Calculated properties

La3Fe (space group Pnma, orthorhombic) was studied in r2SCAN meta-GGA, where its bulk modulus K equals 28 GPa.

Within r2SCAN meta-GGA, ZnTi5N6 (space group C2/m) is found to have a G-modulus of 179 GPa and a Young's modulus E of 442 GPa.

CsCl-type BaS was studied in PBE0, of the electrons alone, at long wavelengths, where its optical birefringence equals 0.000 and its refractive index (RI) equals 2.307. When BaS (Fm-3m) is measured, the refractive index is 2.155 (at 589 nm, 298 K).

Pu2C3-type Y2C3 was studied in r2SCAN meta-GGA, where its theoretical electronic band gap equals 0.00 eV. Experimentally, Y2C3 (I-43d) has a band gap of 0 eV (a metal, no gap).

Within r2SCAN meta-GGA, a (201)-oriented SrO2 surface (space group Immm, orthorhombic) is found to have an ionization potential (IP) of 3.97 eV.

a (11-1)-oriented RbIn2As2 surface (space group C2/m, monoclinic) was studied in r2SCAN+rVV10, where its surface energy per unit area equals 0.42 J/m2.

Within r2SCAN meta-GGA, CaRh2Ge2 (space group I4/mmm, tetragonal) is found to have an atomic volume of 17.9 Å3/atom.

Within r2SCAN meta-GGA, a (211)-oriented TbMn4Si2 surface (space group P4_2/mnm, tetragonal) is found to have a WF of 4.04 eV.

Within r2SCAN+U, YbCuW2O8 (space group P2/c) is found to have a ρ_calc of 8.32 g/cm³, a decomposition energy (negative if stable) of -9 meV atom⁻¹ and a density of states at the Fermi level of 0.52 per eV per atom.

Within r2SCAN+rVV10, K2DyCl5 (space group Pnma) (remark: 4f moments left out) is found to have a total magnetic moment per atom of 0.00 μB/atom.

Within HSE06 hybrid DFT, Cd3InAlO6 (space group R3m, rhombohedral) is found to have a theoretical minimum direct energy gap of 1.59 eV and a theoretical band-gap energy (incl. SOC) of 1.46 eV.

a (101)-oriented Ti2Si surface (space group I4/mcm, tetragonal) was studied in DFT (PBEsol), where its surface energy per unit area equals 2.35 J/m2.

Within r2SCAN+U, BaCo2Si2O7 (space group C2/c, monoclinic) is found to have a mean free path at which the normalized cumulative κph reaches 0.5 at 300 K in r²SCAN+U BTE calculations of 32.8 nm and a relative weight of four-phonon processes in the scattering of heat-conducting phonons at 300 K (r2SCAN+U Boltzmann transport) of 14.0 %.

Within r2SCAN meta-GGA, Zr2Ir (space group I4/mcm) is found to have a ratio of the second-largest to the largest principal plasma energy of 1, a flat-surface absorptance averaged over the solar spectrum of 41 %, a daylight transmittance at a film thickness of 10 nm of 21 %, a −Re(ε)/Im(ε) at a wavelength of 633 nm of 0.00, a power reflection coefficient at 633 nm of 55 % and an absolute reflectance anisotropy between polarizations at 633 nm of 3 points.

Within r2SCAN meta-GGA, ThCd3 (space group P6_3/mmc, hexagonal) is found to have an atomic volume of 24.8 Å3/atom.

Within r2SCANh, PdZrF6 (space group R-3, rhombohedral) is found to have an atomic volume of 15.8 Å3/atom.

Within r2SCAN meta-GGA, CaMgAu (space group Pnma, orthorhombic) is found to have a √⟨v_F²⟩ of 6.18 10⁵ m/s, an ωp,a of 4.55 eV, a plasma frequency ωp along b of 4.77 eV and an intraband plasma frequency for c-axis polarisation of 4.12 eV.

Within r2SCAN meta-GGA, Y3Zr2N4 (space group C2/m, monoclinic) is found to have a G-modulus of 110 GPa and a Young's modulus E of 269 GPa.

Y5TeSe4 (space group C2/m, monoclinic) (wavelength: 633, thickness: 10) was studied in r2SCAN+rVV10, from the optical spectrum, where its ħω_p (Drude) equals 4.46 eV.

Te4O9 (space group R-3, rhombohedral) was studied in r2SCAN+rVV10, where its formation energy from the elements equals -1.10 eV atom⁻¹.

Within PBEsol, with the gap widened to HSE06's, Ca2Ge3O8 (space group C2/m, monoclinic) is found to have an optical dielectric constant ε∞ with the gap opened to match HSE06 of 3.3 and a static dielectric constant ε0 with a scissor correction to the HSE06 gap of 11.0.

Sc3PtZn2 (space group P-3m1, trigonal) was studied in r2SCAN meta-GGA, where its total magnetic moment per atom equals 0.00 μB/atom.

MgHfO3 (space group R-3, rhombohedral) was studied in PBE0, where its formation energy from the elements equals -3.26 eV atom⁻¹.

Ga4GeSb2Te (space group I-42m, tetragonal) was studied in r2SCAN+rVV10, where its atomic volume equals 27.3 Å3/atom.